Simulation summary

Crystal, Symmetry, Case, experimental value, Method, Remark, Calculated direct band gap [eV]
(010) Hg1 I1 Sb1 Te1 surface, Cm, 8.5-Å-thick slab, -, LDA, -, 1.000
As1 P1, P3m1, "isolated sheet, 2L", "bulk As1 P1 (alloy, Cmce): band gap 0.23 eV (FTIR absorption)", LDA, -, 1.492
Mg2GeO4, Fddd, -, "Mg2GeO4 (spinel, Fd-3m): optical gap 5.1 eV (film, spectroscopic ellipsometry)", r2SCAN, -, 3.989
Cd1 Se4 Te1 Zn4, Imm2, -, -, LDA, -, 0.439
(010) Cd3 Se1 Te2 surface, Cc, 13.5-Å-thick slab, -, HSE06, -, 1.896
(001) B1 Cs1 H4 surface, F-43m, 14.4-Å-thick slab, -, HSE06, -, 6.668
LaAuS2, C2/m, -, -, r²SCAN+D3(BJ), -, 1.716
Cd1 Hg1 Te2, P3m1, -, -, HSE03, -, 0.414
(001) B-type Y₂O₃ surface, -, 5.6-Å-thick slab, "bulk Y2O3 (bixbyite, Ia-3): band gap 5.5 eV", r2SCAN, -, 1.741
RbGeSbBr6, P312, "(11-20) surface, 3.6 Å film", -, PBEsol+D3(BJ), -, 2.239
(010) Bi2 O2 Sr2 Te3 surface, C2/m, 4.2-Å-thick slab, -, HSE06, -, 2.294
CoPSe, Pca21, -, -, HSE06, -, 2.250
(010) Be1 Se1 Te3 Zn3 surface, Cm, 10.3-Å-thick slab, -, HISS, -, 3.070
Pt3 S9 Se1 Sn2, Cm, -, -, r2SCAN, -, 1.426
InAl2AsSb2, Imm2, "(010) surface, 19.4 Å film", -, HISS, -, 1.957
(100) S1 Sn1 surface, P4/nmm, 10.4-Å-thick slab, "bulk S1 Sn1 (alpha-S1 Sn1, orthorhombic Pnma): smallest direct gap 1.3 eV (single crystal, 300 K, spectroscopic ellipsometry)", HSE06, -, 1.081
Ga2AlAsTe3, Cm, -, -, HSE03, -, 0.601
Hg3Zn2Te5, Imm2, "(010) surface, 11.2 Å film", -, HSE06, -, 1.528
(101) O4 Si1 Zn2 surface, I-42m, 8.1-Å-thick slab, "bulk O4 Si1 Zn2 (willemite, R-3): band gap 5.4 eV", BEEF-vdW, -, 2.889
(010) Ca1 Cl1 O2 Y1 surface, C2/m, 3.9-Å-thick slab, -, LDA, -, 3.536
Zr2Pt2AlBi, I-42d, -, -, optB88-vdW, -, 0.969
Mg2Cd3S2Se3, Cm, "(010) surface, 6.3 Å film", -, HSE06, -, 3.003
OsRuP4, P2/m, "(110) surface, 5.0 Å film", -, vdW-DF-cx, doubtful: the gap is so narrow that the bands may be crossed or inverted, 0.449
(100) As1 Cu1 Ga2 Se2 surface, Cmc2₁, 11.9-Å-thick slab, -, PBEsol, -, 0.548
MgSnN2, Pna21, "(100) surface, 14.8 Å film", "bulk MgSnN2 (alloy, Fm-3m): band gap 2.3 eV", PBEsol, -, 0.325
(100) O1 Sr2 Te1 surface, Cmcm, 10.6-Å-thick slab, -, HISS, -, 2.191
(010) Nb1 O4 Sc1 surface, C2/c, 5.2-Å-thick slab, "bulk Nb1 O4 Sc1 (monoclinic wolframite-type, P2/c): band gap 4.8 eV (powder, UV-vis diffuse reflectance)", WC, "doubtful: the cells may differ in a second way, such as a distortion that only some of them made, so their differences needn't come from the stated change", 3.629
(100) Ba2 Hf1 Se4 surface, I4/mmm, 7.7-Å-thick slab, -, HSE06, -, 1.841
HfS2, R-3m, "sheet, 3 layers", -, evGW0@PBEsol, -, 3.334
Lu1 O4 Y1, -, "film with its surfaces parallel to the (010) planes, around 7 Å in thickness, indices relative to the ordered structure's axes", -, HSE12, -, 4.455
(110) As2 Ca1 Hg1 Sr1 surface, Cmc2₁, 12.7-Å-thick slab, -, PBEsol+D3, -, 0.736
Se3 Te1 Zr2, C2/m, "isolated sheet, 1-layer-thick film", -, MS-B86bl, -, 0.235